With vdW-DF3-opt1, we obtain for Na$_2$RbAs (Fm$\bar{3}$m) an atomic volume of 26 Å^3/atom.
Calculations on LaSO$_3$Cl (P2$_1$/m) with DFT-LDA yield an atomic volume of 22 Å^3/atom.
Calculations on ZnAuZr (P6$_3$/mmc) with DFT (PBEsol) yield an atomic volume of 17 Å^3/atom.
Calculations on zinc-blende BiGa (F$\bar{4}$3m) with r2SCAN meta-GGA yield an atomic volume of 32 Å^3/atom.
With rVV10, we obtain for YHBr$_2$ (P6$_3$/mmc) (-2.4% biaxial strain in the (0001) plane) an atomic volume of 22 Å^3/atom.
Calculations on ordered Sc$_{0.25}$In$_{0.25}$Al$_{0.5}$N (R$\bar{3}$m) (at 5 GPa) with SCAN yield an atomic volume of 10 Å^3/atom.
Calculations on In$_2$Mg$_2$ScBa (P$\bar{3}$m1) with r²SCAN-L yield an atomic volume of 29 Å^3/atom.
Calculations on SnNi$_6$Hf (P4/mmm) with r²SCAN+SOC yield an atomic volume of 13 Å^3/atom.
Calculations on AgY$_2$Mg (P4/mmm) with DFT-LDA yield an atomic volume of 23 Å^3/atom.
Calculations on Cd$_2$Cu$_2$Ba$_3$As$_4$ (P$\bar{3}$m1) with r2SCAN meta-GGA yield an atomic volume of 26 Å^3/atom.
With r2SCAN meta-GGA, we obtain for WRu2 (P-1) an atomic volume of 15 Å^3/atom.
With LDA+SOC, we obtain for CdI2-type HfSe$_2$ an atomic volume of 23 Å^3/atom.
Calculations on ZnHf (P4/nmm) with DFT (PBEsol) yield an atomic volume of 18 Å^3/atom.
Calculations on Fe2P-type Pt$_2$Ge (P$\bar{6}$2m) with HSE06 hybrid DFT yield an atomic volume of 15 Å^3/atom.
Calculations on ZrLuBa$_2$O$_6$ (C2/m) with DFT (PBEsol) yield an atomic volume of 15 Å^3/atom.
With r²SCAN+rVV10, we obtain for ordered CdSn$_{0.5}$Si$_{0.5}$As$_{0.5}$Sb$_{1.5}$ (P1) an atomic volume of 30 Å^3/atom.
With DFT (PBEsol), we obtain for ordered Al$_{1.5}$Ga$_{0.5}$NAs (Amm2) an atomic volume of 16 Å^3/atom.
Calculations on PdAuAgIn (P42/mmc) with r²SCAN+SOC yield an atomic volume of 17 Å^3/atom.
With HSEsol, we obtain for Zn$_3$Pt$_2$Sc (Cmmm) an atomic volume of 16 Å^3/atom.
With BEEF-vdW, we obtain for RbSnH2 (C2) an atomic volume of 32 Å^3/atom.
Calculations on Ti2CoNi3Al6 (I4mm) with DFT (PBEsol) yield an atomic volume of 13 Å^3/atom.
Calculations on Be2CdZn2S5 (R3m) (+3% biaxial strain in the (11-20) plane) with r²SCAN+D4 yield an atomic volume of 19 Å^3/atom.
With OFR2, we obtain for FeB-type HfSi (Pnma) an atomic volume of 17 Å^3/atom. As measured, HfSi (Pnma) has a volume of 16.97 Å³/atom (diffraction).
Calculations on NbAuAl2 (P4/mmm) (-1% biaxial strain in the (100) plane) with HSE06 hybrid DFT yield an atomic volume of 16 Å^3/atom.
Calculations on CaPtAs2O8 (C2/m) (+1% biaxial strain in the (001) plane) with PBE0 yield an atomic volume of 13 Å^3/atom.
Calculations on SnPd (P6$_3$/mmc) with SCAN yield an atomic volume of 20 Å^3/atom. As measured, SnPd (Pnma) has a volume of 18.74 Å³/atom (diffraction).
With DFT (PBEsol), we obtain for TaAs2 (P4/nmm) an atomic volume of 17 Å^3/atom.
With r²SCAN-L, we obtain for ZnAl2SiN4 (I-42m) an atomic volume of 10 Å^3/atom.
Calculations on ScAgSe2 (R3m) with PET-OMat-S+D3(BJ) (machine-learned potential) yield an atomic volume of 23 Å^3/atom.
With DFT-LDA, we obtain for Li$_2$RbAs (R$\bar{3}$m) an atomic volume of 24 Å^3/atom.
Calculations on InTaTiC (P6$_3$mc) with WC yield an atomic volume of 15 Å^3/atom.
Calculations on KNbO3 (P4mm) (+1% uniaxial strain along [001]) with DFT (PBEsol) yield an atomic volume of 13 Å^3/atom. Experimentally, unstrained KNbO3 (P4mm) has a volume of 12.98 Å³/atom (diffraction).